Computed values

Calculations on AuKBrI [R3m] (P = 1.5 GPa) with PBEsol (remark: doubtful: the gap is so narrow that the bands may be crossed or inverted) yield a computed bandgap of 0.08 eV. With LDA, we obtain for BiLa$_{2}$Sb$_{3}$ [Aem2] ((001) in-plane biaxial strain of -3%) (remark: doubtful) a DOS near E$_{F}$ (about ±0.4 eV) of 0.421 states/eV per atom. Calculations on Pd$_{2}$BaGe$_{2}$ [I4/mmm] (P = 8 GPa) with LDA yield a DOS near E$_{F}$ (about ±0.2 eV) of 0.776 states/eV per atom. With SevenNet-l3i5 (machine-learned potential), we obtain for Si$_{2}$GeO$_{6}$ [C222] ((001) in-plane biaxial strain of +0.75%) a volume per atom of 15.0 Å³ per atom. Calculations on wurtzite aluminum monophosphide [P6$_{3}$mc] (P = 4 GPa) with GW (G₀W₀@PBE) yield a computed bandgap of 2.75 eV. As measured, AlP (zincblende, F-43m) at ambient pressure has a band gap of 2.43 eV (300 K, indirect). Calculations on GaInP$_{2}$ [P3m1] (biaxially strained by +1.6% in the (0001) plane, cell otherwise fixed) with HSE06@PBE yield a computed minimum direct band gap of 0.989 eV. In the lab, unstrained GaInP2 (alloy, F-43m) shows a band gap of 1.9 eV (295 K). Calculations on wurtzite manganous oxide (without spin polarization) with AM05 (remark: doubtful: it includes the strain energy of another functional's geometry) yield an energy difference ΔE with respect to the ferromagnetically initialised state of 21.80 meV per Mn atom. With PBE, we obtain for PdNi4Si10 [Immm] a density ρ of 4.905 g/cm^3, an average nearest-neighbor distance of 2.372 Å, a length of lattice vector a of 3.879 Å, a length of lattice vector b of 5.590 Å, a lattice constant c of 19.42 Å and an average Pd-site bond length (8 nearest neighbors) of 2.487 Å. With r²SCAN, we obtain for In$_{6}$Ag$_{4}$Rb [P$\bar{6}$m2] (P = 2 GPa) a dilatation ΔV/V of -3.544 %. With HSE06@PBE, we obtain for Zn$_{4}$S$_{3}$Se [P3m1] a computed minimum direct band gap of 2.774 eV. Calculations on Al$_{2}$NP [R3m] ((0001) in-plane biaxial strain of -2.4%) with vdW-DF-cx yield a lowest optical phonon frequency at Γ (imaginary shown as negative) of 143.1 cm-1. With PW91, we obtain for SrGe$_{2}$Si$_{2}$ [P$\bar{3}$m1] a DOS near E$_{F}$ (about ±0.2 eV) of 0.221 states/eV per atom.